{"compound": "ScNbO4", "space_group": "Pc", "method": "PBEsol", "V/N [Å^3/atom]": 11}
{"compound": "orthorhombic ordered PtGe0.5Si0.5(100) surface", "space_group": "Pmn21, orthorhombic", "system": "7.3 Å thin film", "method": "PBEsol", "surface formation energy [J/m^2]": 1.5}
{"compound": "antifluorite Li2Se", "space_group": "Fm-3m", "system": "(110) surface, 4.3 Å film", "method": "MS2", "ionization potential (IP) [eV]": 5.4}
{"compound": "rhombohedral Mg2NiZnSn2(11-20) surface", "space_group": "R3m, rhombohedral", "system": "8.7 Å thin film", "method": "LDA", "remark": "doubtful: it includes the strain energy of another functional's geometry", "surface formation energy [J/m^2]": 1.2}
{"compound": "hexagonal germanium carbide", "space_group": "P-6m2, hexagonal", "system": "sheet, 1L", "method": "PBEsol", "theoretical E_gap [eV]": 2.1}
{"compound": "trigonal WSiGe(0001) surface", "space_group": "P3212, trigonal", "system": "11.1 Å thin film", "method": "PBEsol", "surface formation energy [J/m^2]": 1.7}
{"compound": "orthorhombic PdNiGeSi(110) surface", "space_group": "Pmm2, orthorhombic", "system": "7.0 Å thin film", "method": "PBEsol", "electron work function [eV]": 4.8}
{"compound": "LiSiNO", "space_group": "Pca21", "measured": "a = 5.199, b = 6.389, c = 4.74 Å (on the paper's own axes)", "method": "PBE", "lattice parameter along the a axis [Å]": 5.235, "b-axis lattice constant [Å]": 6.411, "cell parameter along the c axis [Å]": 4.789, "theoretical density [g cm⁻³]": 2.688, "avg. NN distance r_NN [Å]": 1.728, "smallest interatomic separation [Å]": 1.613}
{"compound": "LaIrSi3", "space_group": "I4mm", "measured": "band gap = 0 eV (a metal, no gap)", "method": "LDA", "theoretical E_gap [eV]": 0.0}
{"compound": "rhombohedral Sc5N4P", "space_group": "R-3m, rhombohedral", "system": "neutral Sc vacancy (site 3 of 3), supercell of 30 atoms", "method": "PBE", "D(E) averaged from about 0.4 eV below to about 0.4 eV above E_F [states/eV per atom]": 0.107}
{"compound": "hexagonal aluminum diboride(11-20) surface", "space_group": "P6/mmm, hexagonal", "system": "4.5 Å thin film", "method": "PBEsol", "avg. NN distance r_NN [Å]": 1.905, "distance between the top and bottom atomic planes of the slab [Å]": 3.262, "smallest interatomic separation [Å]": 1.652}
{"compound": "cubic CoPd(001) surface", "space_group": "Fd-3m, cubic", "system": "3.8 Å thin film", "method": "PET-OMat-S (machine-learned potential)", "surface formation energy [J/m^2]": 1.7}
{"compound": "monoclinic silver carbonate(001) surface", "system": "14.8 Å thin film", "method": "PBEsol", "theoretical E_g^dir [eV]": 0.876}
{"compound": "HfGeN2O", "space_group": "Cc", "system": "(010) surface, 6.2 Å film", "method": "TPSS", "remark": "doubtful: it includes the strain energy of another functional's geometry", "surface formation energy [J/m^2]": 1.4}
{"compound": "rhombohedral SnBiSbTe4", "space_group": "R3m, rhombohedral", "method": "LDA", "remark": "doubtful: it includes the strain energy of another functional's geometry", "ΔE_f [eV/atom]": -0.2}
{"compound": "orthorhombic Ag2CuSn", "space_group": "Pmm2, orthorhombic", "method": "MACE-MPA-0 (machine-learned potential)", "incompressibility [GPa]": 73}
{"compound": "tetragonal La2Rh2Cd(100) surface", "space_group": "P4/mbm, tetragonal", "system": "11.4 Å thin film", "method": "PBEsol", "avg. NN distance r_NN [Å]": 2.740, "distance between the top and bottom atomic planes of the slab [Å]": 10.27, "smallest interatomic separation [Å]": 2.676}
{"compound": "MoCu2Rh", "space_group": "P-6m2", "method": "PBEsol", "D(E) averaged from about 0.4 eV below to about 0.4 eV above E_F [states/eV per atom]": 0.841}
{"compound": "cubic boron nitride(110) surface", "space_group": "F-43m, cubic", "system": "5.1 Å thin film", "measured": "bulk BN (zincblende, F-43m): band gap = 6.2 eV (298 K)", "method": "PBE", "theoretical E_gap [eV]": 2.6}
{"compound": "zinc-blende ZnSe", "space_group": "F-43m", "system": "(110) surface, 4.0 Å film", "measured": "bulk ZnSe (F-43m): band gap = 2.7 eV (bulk)", "method": "PBE", "theoretical E_g^dir [eV]": 2.662}
{"compound": "monoclinic ordered Ta0.75Nb0.25As0.25P0.75", "space_group": "Cm, monoclinic", "method": "LAK", "remark": "doubtful: it includes the strain energy of another functional's geometry", "Nb4AsP3–Ta4AsP3 mixing energy (Cm endmembers as reference) [meV/atom]": 0.307}
{"compound": "Nb2CAs MAX phase", "space_group": "P63/mmc", "system": "neutral As-on-C antisite, 32-atom cell", "method": "r²SCAN+rVV10", "D(E) averaged from about 0.4 eV below to about 0.4 eV above E_F [states/eV per atom]": 0.344}
{"compound": "rhombohedral Ni3Au2(10-11) surface", "space_group": "R-3m, rhombohedral", "system": "9.4 Å thin film", "method": "PBEsol", "total magnetic moment per atom [μ_B/atom]": 0.3}
{"compound": "orthorhombic HfTaSi", "space_group": "Amm2, orthorhombic", "method": "PET-OMat-S (machine-learned potential)", "ΔE_f [eV/atom]": -0.3}
{"compound": "monoclinic ordered Sc0.8In0.2N", "space_group": "C2/m, monoclinic", "system": "O substituting for N (next to 2 In and 4 Sc), 1-in-15 replacement", "method": "PBE", "theoretical largest gap near E_F [eV]": 0.843, "theoretical E_gap (HOMO-LUMO) [eV]": 0.000}
{"compound": "monoclinic titanium trisulfide", "space_group": "P21/m, monoclinic", "system": "N substituting for S (site 2 of 3), 1-in-24 replacement", "method": "r²SCAN+D3(BJ)-ATM", "total spin magnetic moment of the cell [μB]": 0.999, "maximum spin magnetic moment on a single atom [μB]": 0.072}
{"compound": "Sc4AlN5", "space_group": "Immm", "system": "(010) surface, 8.9 Å film", "method": "r²SCAN", "electron affinity χ [eV]": 3.0}
{"compound": "delta-gallium selenide", "space_group": "P63mc, hexagonal", "system": "sheet, 3L", "measured": "GaSe (P63mc): band gap = 3.5 eV (film, 1 layer, 77 K, scanning tunnelling spectroscopy)", "method": "PBE0@PBE", "theoretical E_gap [eV]": 2.6}
{"compound": "orthorhombic-I zirconia", "space_group": "Pbca, orthorhombic", "measured": "ZrO2 (phase not stated): band gap = 5.7 eV (approximate)", "method": "PBE0@PBE", "theoretical E_gap [eV]": 6.3}
{"compound": "trigonal InBP2(11-20) surface", "space_group": "P3m1, trigonal", "system": "7.2 Å thin film", "method": "optB86b-vdW", "ionization potential (IP) [eV]": 5.0}
{"compound": "molybdenum disulfide", "system": "sheet", "method": "r²SCAN", "ionization potential (IP) [eV]": 6.1}
{"compound": "monoclinic InGa3Al2P6", "space_group": "C2, monoclinic", "method": "GFN1-xTB (tight binding)", "V/N [Å^3/atom]": 23}